Simulation summary

ThPtAsN (P4/nmm) by DFT (r2SCAN) => cell volume per atom 18.5 Å³ per atom
CrMnAs (R-3m) by DFT (r2SCAN) => cell volume per atom 17.7 Å³ per atom
orthorhombic barium vanadium trisulfide (Cmc2_1) by DFT (r2SCAN) => cell volume per atom 23.3 Å³ per atom; vs experiment: volume = 21.73 Å³/atom (diffraction)
Cs2TlBiSb2 (Pmn2_1) by r2SCAN+rVV10 => cell volume per atom 39.9 Å³ per atom
TiV2H4 (I4/mmm) by DFT (r2SCAN) => cell volume per atom 7.5 Å³ per atom
MgC2O4Cl2 (C2) by r2SCAN+rVV10 => cell volume per atom 20.1 Å³ per atom
Ca2La3Pb3 (P6_3/mcm) by DFT (r2SCAN) => cell volume per atom 34.4 Å³ per atom
TlTa(BO3)2 (P-3) by DFT (r2SCAN) => cell volume per atom 15.7 Å³ per atom